First-principles data

Crystal & Space group & Method & Average volume per atom [Å^3/atom] & experimental value \\
\hline
MnCo3Ge2 & P-3m1 & r²SCAN & 12 & - \\
KGaSi2S6 & P1 & HSE06 & 24 & - \\
CaCu$_2$SiSe$_2$S$_2$ & C2, No. 5 & r²SCAN & 21 & - \\
Ta3GaC & Cmcm & PBEsol & 14 & - \\
CsNdCdTe3 & Cmcm & HSE06+D3 & 36 & volume 38.20 Å³/atom (293 K, diffraction) \\
TbAgAl$_2$ & Cmcm, No. 63 & r²SCAN & 20 & - \\
GeSiS4 & I-4 & r²SCAN & 23 & - \\
LiLa$_3$Ge$_3$ & Cmcm, No. 63 & r²SCAN & 26 & - \\